DFT results

Compound & Space group & Case & Functional & Remark & Result & measured \\
\hline
BaMgTiSe4 & P4/nbm & - & r²SCAN+SOC & doubtful: it includes the strain energy of another functional's geometry & formation energy -1.6 eV/atom & - \\
beryllium oxide & P4$_{2}$/mnm & +1% axial strain in the [110] direction & PET-MAD-S 1.6 (machine-learned potential) & - & energy relative to the unstrained cell 0.773 meV/atom; uniaxial stress, positive in tension 3.464 GPa & - \\
InGa$_{3}$AlAs$_{5}$ & Imm2 & - & DFT (r2SCAN) & - & hole mass (harmonic mean over directions) 0.138 m_e & - \\
NaLiAgBi & F$\bar{4}$3m & - & DFT (LDA) & - & density of states within about 0.2 eV of the Fermi level 0.059 states/eV per atom & - \\
VCr$_{2}$ & Fd$\bar{3}$m & lattice fixed to that of NbCr$_{2}$ & DFT-PBEsol & - & magnetic moment 0.0 μB/atom & - \\
TiPtAu & I4mm & - & PBEsol+DMFT & - & largest lasting moment of a d shell in the paramagnet 0.096 μB; largest instantaneous moment of a d shell 1.570 μB; mass enhancement of the quasiparticles 1.116 & - \\
HfZr$_{2}$TiO$_{8}$ & Cmm2 & - & DFT-PBEsol & - & formation energy -3.4 eV/atom & - \\
Ta3N5 & Cmcm & +2.25% biaxial strain in the (010) plane & DFT (r2SCAN) & - & energy relative to the unstrained cell 17.83 meV/atom; mean in-plane stress, positive in tension 9.741 GPa & - \\
silicon carbide & P4$_{2}$/mnm & -2% axial strain in the [100] direction & r²SCAN+D4 & - & calculated smallest direct gap 3.087 eV & unstrained SiC (cubic, F-43m): smallest direct gap = 6.0 eV (300 K) \\
RbCd$_{2}$BO$_{3}$Br$_{2}$ & R32 & - & DFT-PBEsol & - & lowest optical phonon at the zone centre (negative if imaginary) 23.78 cm⁻¹; mean electronic relative permittivity 2.727; long-wavelength refractive index (mean over directions) 1.651 & - \\
LiFe$_{2}$IO$_{6}$ & R3 & lattice fixed to that of LiNi$_{2}$IO$_{6}$ & WC & - & largest spin moment on one atom 3.547 μB & - \\
Cd$_{2}$GeSiN$_{4}$ & I$\bar{4}$ & - & DFT (LDA) & - & volume 12 Å³/atom & - \\
ZnMg$_{3}$S$_{3}$Se & R3m & (11$\bar{2}$0) plane strained biaxially by +1.5% & DFT-PBEsol & without LO-TO splitting & highest zone-center phonon 381 cm-1 & - \\
LaAg$_{3}$Zn$_{2}$ & P6/mmm & - & HSEsol & - & volume 20 Å³/atom & - \\
Ba2Mg & I4/mmm & - & PET-MAD-S 1.6 (machine-learned potential) & - & elastic constant C44 10.00 GPa; Poisson's ratio (Hill average) 0.213; longitudinal speed of sound in a polycrystal 2.627 km/s; transverse speed of sound in a polycrystal 1.586 km/s; elastic Debye temperature 142.0 K & - \\
Zn3Sc2O6 & R3m & - & PET-OMat-S (machine-learned potential) & - & volume 13 Å³/atom & - \\
Na2Sn2O5 & C2/m & - & DFT (r2SCAN) & - & formation energy -1.6 eV/atom & - \\
Cu$_{2}$InAlTe$_{4}$ & I$\bar{4}$2m & - & HISS+SOC & - & calculated smallest direct gap 1.237 eV & - \\
AgCu$_{8}$ & I4/mmm & (001) plane strained biaxially by +0.8% & DFT (r2SCAN) & - & energy relative to the unstrained cell 0.397 meV/atom; mean in-plane stress, positive in tension 0.909 GPa & - \\
CaAgTeI & R-3m & - & PET-OMat-S+D3(BJ) (machine-learned potential) & - & bulk modulus 25 GPa & - \\
Rb$_{2}$MgCdF$_{6}$ & Fm$\bar{3}$m & - & HLE17 & - & electron effective mass 0.68 m_e & - \\
Lu$_{2}$Sn & P6$_{3}$/mmc & - & DFT-PBEsol & without LO-TO splitting & highest zone-center phonon 149 cm-1 & - \\
NbRuIrCo & Pmmm & pressurized to 4.5 GPa & hybrid DFT (HSE06) & - & calculated band gap 0.0 eV & - \\
SrGa2O4 & Fd-3m & - & MACE-MPA-0 (machine-learned potential) & - & volume 13 Å³/atom & SrGa2O4 (P21/c): volume = 14.42 Å³/atom (diffraction) \\